First-principles data

Compound  Symmetry  System  Theory  Remark  Average volume per atom [Å^3/atom]  measured
NbIr<sub>2</sub>RuO<sub>8</sub>  No. 35  -  PBEsol  -  10.9  -
α-Hf  -  -  MACE-MPA-0 (machine-learned potential)  -  22.4  volume = 22.38 Å³/atom (diffraction)
Pb3Ge2Sn  P3m1  -  MACE-MPA-0 (machine-learned potential)  doubtful: it relaxed to a cell whose proportions differ from the given one's by over 8%  34.3  -
cubic TiSrO<sub>3</sub>  -  -  optB86b-vdW  -  12.0  volume = 11.85 Å³/atom (diffraction)
MoCo2Ge  Fm-3m  -  PBEsol  doubtful  12.3  -
ordered In<sub>0.25</sub>Ga<sub>0.5</sub>Al<sub>0.25</sub>Sb  No. 1  P1 ordering, 67% unlike pairs  PBEsol  -  30.3  -
TiTaAl2  Pmmm  at 1.5 GPa  PBE  -  16.4  -
ordered In<sub>0.5</sub>Ga<sub>0.5</sub>As  No. 156  (11-20) plane strained biaxially by -0.75%  PET-MAD-S 1.6 (machine-learned potential)  -  25.4  -
AlBN<sub>2</sub>  No. 187  under 3 GPa pressure  PBE+D3(BJ)  -  11.1  -
B8 AlAs  -  -  CHGNet 0.3.0 (machine-learned potential)  -  18.6  AlAs (F-43m): volume = 22.67 Å³/atom (diffraction)
Mg2PbZnTe4  R3m  -  LDA  -  34.1  -
NiCoFe<sub>2</sub>  No. 51  (010) plane strained biaxially by +3%  MEAM (force field)  -  11.7  -
ordered CoNiSi<sub>0.5</sub>Ge<sub>0.5</sub>  No. 6  +0.75% [001] uniaxial strain  PET-OMat-S (machine-learned potential)  -  11.3  -
AlIn<sub>2</sub>ScO<sub>6</sub>  No. 8  -  PBE  -  12.2  -
ordered GaP<sub>0.4</sub>As<sub>0.6</sub>  No. 119  (001) plane strained biaxially by -0.8%  LDA  -  20.9  -
ordered Ba<sub>0.5</sub>Ca<sub>0.5</sub>HfO<sub>3</sub>  No. 123  under 9 GPa pressure  PBE  -  13.7  -